Computed values

Calculations on tetragonal CuPd₄ (#139) with MACE-MPA-0 (machine-learned potential) (remark: without LO-TO splitting) yield a top zone-centre optical mode of 200 cm^-1.
With HSE, we obtain for tetragonal GaTi₃Zn₂ (#123) a theoretical energy gap of 0.00 eV.
Calculations on orthorhombic HfNZr₂ (#71) with GGA-PBEsol yield a lowest ω_opt(Γ) (< 0 if imaginary) of 129.9 cm^-1.
With GGA-PBEsol, we obtain for tetragonal B₂NP (#115) (at 2 GPa) a mean atomic volume of 8.5 Å³ per atom.
With SOGGA, we obtain for tetragonal Pt₅ScSi (#123) a theoretical energy gap of 0.00 eV.
With PBEsol+DMFT, we obtain for L12 Ti3Al (Pm-3m) a maximum long-time d-shell magnetic moment in the paramagnetic phase of 0.223 μ_B, a maximum instantaneous local moment of a d shell of 1.679 μ_B and a quasiparticle mass renormalisation of 1.265.
Calculations on rhombohedral GaOSn₂ (#160) with HSE yield an average DOS within approximately ±0.2 eV of the Fermi level of 0.368 states/eV per atom and a ⟨vF⟩ of 8.495 10⁵ m/s.
Calculations on orthorhombic AgK₂Sb (#63) with HSE yield a mean atomic volume of 34.9 Å³ per atom. Experimentally, AgK2Sb (C2221) has a volume of 33.97 Å³/atom (diffraction).